Computed values

1. stannite CuZn2GaSe4 (I-42m): evGW0@r²SCAN calculated E_gap 1.58 eV
2. Ru3Zn (P4/mmm), on the lattice of Co3Zn: PBEsol+DMFT calculated E_gap 0.00 eV
3. Sn2TiO4 (P42/mbc): RS-DDH calculated E_gap 2.09 eV [experiment: optical gap = 1.5 eV (roughly, the onset of the photovoltage, at an unstated temperature, by surface photovoltage spectroscopy, on a powder)]
4. GaAl2PAs2 (P3m1), at 1 GPa: DD-r²SCANH calculated E_gap 2.05 eV
5. Rh2AgGa3 (P4/mmm): AM05 calculated E_gap 0.00 eV
6. Cu4TiTe4 (I-42m), +1.5% strain along the [110] axis, no transverse cell relaxation: HISS+SOC calculated E_gap 1.56 eV
7. Cu4SSeTe2 (P3m1), +1% isotropic strain within the (10-10) plane: r²SCAN calculated E_gap 0.00 eV
8. BiSbIn2O6 (Pmn21): HSE calculated E_gap 3.16 eV
9. K2AgRhF6 (Fm-3m): DD-r²SCANH calculated E_gap 5.48 eV
10. KLiCdS2 (P3m1): PBEsol+D3(BJ) calculated E_gap 1.49 eV
11. MgZr2Rh (P4mm): HSE calculated E_gap 0.00 eV
12. PtAgCu3 (R3m): TASK calculated E_gap 0.00 eV
13. delta-gallium monoselenide, +1% uniaxial deformation along [1-100]: HSE06+D3(BJ) calculated E_gap 1.77 eV [experiment: GaSe (P63mc): band gap = 3.5 eV (film, 1 layer, 77 K, scanning tunnelling spectroscopy)]
14. ZrTi2TaN4 (R3m): HSE calculated E_gap 0.00 eV
15. Cs2H2S (C2/c): B1WC calculated E_gap 3.74 eV
16. tantalum monophosphide (I41md), -1.6% isotropic strain within the (001) plane: HSE calculated E_gap 0.00 eV [experiment: unstrained TaP (I41md): band gap = 0 eV (metallic, no gap)]
17. MoN2F4 (P-1), at 1 GPa: N12-SX calculated E_gap 2.07 eV
18. Y4Sc (I4/m), on the lattice of La4Sc: r²SCAN+SOC calculated E_gap 0.00 eV
19. Cd2HgZnS4 (R3m): evGW0@r²SCAN calculated E_gap 1.56 eV
20. NbSnS2Se2 (P-3m1), +2.4% isotropic strain within the (0001) plane: HSE06+D3(BJ) calculated E_gap 0.00 eV
21. BaAu3Si (I4mm): r²SCAN+D4 calculated E_gap 0.00 eV
22. 2H-tungsten(IV) sulfide (P63/mmc), -1% isotropic strain within the (0001) plane: rev-vdW-DF2 calculated E_gap 0.99 eV [experiment: unstrained WS2 (2H, P63/mmc): band gap = 1.35 eV (single crystal, 300 K, indirect, optical absorption)]
23. Hg4SSeTe2 (R3m), on the lattice of Cd4SSeTe2: r²SCAN calculated E_gap 0.00 eV
24. Ta2TiWC3 (R3m): HISS+SOC calculated E_gap 0.00 eV